DFT results

At the vdW-DF-C09 level, SrPb2Bi (space group P4/mmm) (+0.8% biaxial strain in the (110) plane) (remark: doubtful: the differences between the cells may be largely numerical noise or rounding; without LO-TO splitting) shows a maximum zone-center phonon frequency (no LO-TO splitting) of 132 1/cm.
At the PBEsol level, Hf$_3$TaAl$_2$C$_2$ (space group #156) (remark: without LO-TO splitting) shows a maximum zone-center phonon frequency (no LO-TO splitting) of 637 1/cm.
At the r2SCAN level, TiPt$_5$P (space group #123) (remark: without LO-TO splitting) shows a maximum zone-center phonon frequency (no LO-TO splitting) of 344 1/cm.
Experimentally, SrMoO4 (I41/a) has a highest zone-centre phonon of 886 cm⁻¹ (powder, FT-Raman). At the PBEsol level, scheelite-type SrMoO$_4$ (space group #88) (remark: without LO-TO splitting) shows a maximum zone-center phonon frequency (no LO-TO splitting) of 882 1/cm.
At the HSE06 level, CuIn2 (space group P4/mmm) (remark: without LO-TO splitting) shows a maximum zone-center phonon frequency (no LO-TO splitting) of 173 1/cm.
According to PET-OMAD-S (machine-learned potential), LaRu$_2$B$_2$ (space group #139) (remark: without LO-TO splitting) has a maximum zone-center phonon frequency (no LO-TO splitting) of 556 1/cm.
At the LDA level, InAlSi$_2$ (space group #123) (remark: without LO-TO splitting) shows a maximum zone-center phonon frequency (no LO-TO splitting) of 292 1/cm.
At the PET-OMat-S (machine-learned potential) level, GaIn$_4$As$_3$P$_2$ (space group #160) (remark: without LO-TO splitting) shows a maximum zone-center phonon frequency (no LO-TO splitting) of 309 1/cm.
At the PET-OMAD-S (machine-learned potential) level, Li$_3$Cu (space group #25) (remark: without LO-TO splitting) shows a maximum zone-center phonon frequency (no LO-TO splitting) of 427 1/cm.
At the PET-MAD-S 1.6 (machine-learned potential) level, BaHfV$_2$O$_8$ (space group #164) (remark: without LO-TO splitting) shows a maximum zone-center phonon frequency (no LO-TO splitting) of 954 1/cm.
According to r2SCAN, Pd$_5$ZnP (space group #123) (remark: without LO-TO splitting) has a maximum zone-center phonon frequency (no LO-TO splitting) of 321 1/cm.
At the PET-OMAD-S (machine-learned potential) level, Ti$_3$TaAl$_4$ (space group #12) (remark: without LO-TO splitting) shows a maximum zone-center phonon frequency (no LO-TO splitting) of 333 1/cm.
At the PBEsol level, KHgSb (space group #194) (remark: without LO-TO splitting) shows a maximum zone-center phonon frequency (no LO-TO splitting) of 137 1/cm.
According to HSE06, K$_2$CdSiTe$_4$ (space group #121) (remark: without LO-TO splitting) has a maximum zone-center phonon frequency (no LO-TO splitting) of 355 1/cm.
According to PBE0, Cu$_2$NiSiO$_4$ (space group #10) (remark: without LO-TO splitting) has a maximum zone-center phonon frequency (no LO-TO splitting) of 806 1/cm.
According to LDA, YBiO2I2 (space group P4mm) (remark: without LO-TO splitting) has a maximum zone-center phonon frequency (no LO-TO splitting) of 478 1/cm.